{"formula": "Hf3N2Te", "sg": "P63/mmc", "xc": "DFT (r2SCAN)", "computed Eg [eV]": 0.00}
{"formula": "diamond-cubic Ge", "sg": "Fd-3m", "xc": "DFT (r2SCAN)", "computed Eg [eV]": 0.37}
{"formula": "BiAuS2", "sg": "Pnma, No. 62", "xc": "HSE06+D3", "computed Eg [eV]": 1.33}
{"formula": "CsZn2AlTe4", "sg": "C2221", "xc": "DD-r2SCANH with spin-orbit coupling", "computed Eg [eV]": 2.54}
{"formula": "Na6(BO4)(BO3)", "sg": "P-1, No. 2", "xc": "hybrid DFT (HSE06)", "computed Eg [eV]": 4.80}
{"formula": "CaHgCdF6", "sg": "P-6, No. 174", "xc": "DD-RSH-CAM with spin-orbit coupling", "computed Eg [eV]": 6.85}
{"formula": "TlCu14In7Ga6O28", "sg": "P-3, No. 147", "xc": "r2SCANh", "computed Eg [eV]": 1.43}
{"formula": "LaBiO4", "sg": "P2/c, No. 13", "xc": "HSE06+D3", "computed Eg [eV]": 2.58}
{"formula": "chalcopyrite AgInSe2", "sg": "I-42d", "xc": "hybrid DFT (HSE06)", "computed Eg [eV]": 0.93, "observed": "band gap 1.23 eV (chalcopyrite, 100 K, optical absorption)"}
{"formula": "LiMg3Zr4N8", "sg": "P-4m2", "xc": "DFT (r2SCAN)", "computed Eg [eV]": 0.00}
{"formula": "Au2InGaO4", "sg": "P-3m1, No. 164", "xc": "hybrid DFT (HSE06)", "computed Eg [eV]": 0.94}
{"formula": "ScNbSi", "sg": "P4/nmm, No. 129", "xc": "DFT (r2SCAN)", "computed Eg [eV]": 0.00}